| Formula | Symmetry | Case | Functional | Remark | Result | measured |
|---|---|---|---|---|---|---|
| Ca₂MgRh₂ | Immm | - | SevenNet-0 (machine-learned potential) | doubtful: it relaxed to a cell whose proportions differ from the given one's by over 8% | shear modulus (Hill average) 23.18 GPa; Young's modulus (Hill average) 63.35 GPa; Poisson's ratio (Hill average) 0.367; longitudinal speed of sound in a polycrystal 4.839 km/s; transverse speed of sound in a polycrystal 2.221 km/s; elastic Debye temperature 266.2 K | - |
| TaMnPt2 | Fmmm | - | OFR2 | - | density of states within about 0.4 eV of the Fermi level 0.578 states/eV per atom; spin polarisation near the Fermi level -36.50 %; largest spin moment on one atom 3.184 μB | - |
| C49 TiSi2 | Cmcm | - | PET-OMat-S (machine-learned potential) | - | volume 14.4 Å³ per atom | TiSi2 (Fddd): volume 14.14 Å³/atom (diffraction) |
| KTaO₃ | Pm-3m | - | DFT (PBEsol) | doubtful: two programs disagree under PBEsol | static dielectric constant 268.6 | static permittivity 242 (cubic perovskite, 298 K) |
| ordered Cd₀.₅Hg₀.₂₅Mg₀.₂₅Se | Pmm2 | on the lattice of Cd2HgMgS4 | MS-B86bl | - | calculated band gap 1.00 eV | - |
| Ta6PtSn | Pm-3 | - | DFT (PBEsol) | - | volume 17.6 Å³ per atom | - |
| Ta₂VB₄ | Immm | - | HSE06 hybrid DFT | without LO-TO splitting | highest zone-center phonon 957 cm⁻¹ | - |
| ordered MgSe₀.₂Te₀.₈ | I-4m2 | - | PET-OMAD-S (machine-learned potential) | - | volume 31.8 Å³ per atom | - |
| HfZrS4 | P2/m | -3% uniaxial strain along [010] | rVV10 | - | lowest optical phonon at the zone centre (negative if imaginary) 20.66 cm⁻¹ | - |
| TaNiCuZn | F-43m | - | HISS | - | density of states within about 0.2 eV of the Fermi level 0.238 states/eV per atom; mean Fermi velocity 5.571 10⁵ m/s | - |
| LaPdCu₄ | Cmmm | - | DFT (PBEsol) | - | bulk modulus 125 GPa | - |
| monoclinic As₂Se₃ | P2₁/c | +1.5% biaxial strain in the (010) plane | rVV10 | - | lowest optical phonon at the zone centre (negative if imaginary) 16.04 cm⁻¹ | - |
| YTiPt | P4/nmm | - | DFT-LDA | - | volume 20.3 Å³ per atom | - |
| In₆NP₂As₃ | P3m1 | -1% biaxial strain in the (0001) plane | PET-OMAD-S (machine-learned potential) | - | lowest optical phonon at the zone centre (negative if imaginary) 26.96 cm⁻¹ | - |
| Nb₃S₅Se | P3m1 | - | HSE06+D3(BJ) | - | density of states within about 0.2 eV of the Fermi level 0.695 states/eV per atom | - |
| Ni2PbO4 | Fd-3m | - | HSE12 | - | magnetic moment 0.57 μB per atom | - |